Benchmark for Tb2O3 (Ia-3)

Static dielectric constant. Calculations give 13.1 with DFT (r2SCAN). Experiment gives 13.3 (cubic, bulk value).

Volume. Calculations give 15.21 Å³/atom with DFT (r2SCAN). Measurements give 15.36 Å³/atom (diffraction).

Density. Calculations give 7.99 g/cm³ with DFT (r2SCAN). Experiment gives 7.81 g/cm³ (cubic).

Highest zone-center phonon (calculated without LO-TO splitting). Calculations give 589 cm⁻¹ with DFT (r2SCAN). Measurements give 576 cm⁻¹ (at room temperature, by Raman scattering, on fragments of single crystals) and 576.4 cm⁻¹ (C-type cubic bixbyite, Raman scattering).

Bulk modulus. Calculations give 153 GPa with DFT (r2SCAN). In the lab it is 148 GPa (C-type cubic bixbyite, powder, 300 K, high-pressure XRD).

Electronic dielectric constant. Calculations give 3.83 with DFT (r2SCAN) and 3.62 with hybrid DFT (HSE06). Experiment gives 4.5 (cubic C-type).

Formation energy. Calculations give -3.871 eV/atom with DFT (r2SCAN). Experiment gives -1870 kJ/mol, or -3.87 eV/atom (formation enthalpy, C-type cubic (bixbyite), 298 K), -1865 kJ/mol, or -3.866 eV/atom (formation enthalpy, powder, 298.15 K, assessed solution calorimetry), -1827 kJ/mol, or -3.788 eV/atom (formation enthalpy, C-type (bcc), 298.15 K) and -1865.2 kJ/mol, or -3.8663 eV/atom (formation enthalpy, cubic, 298 K).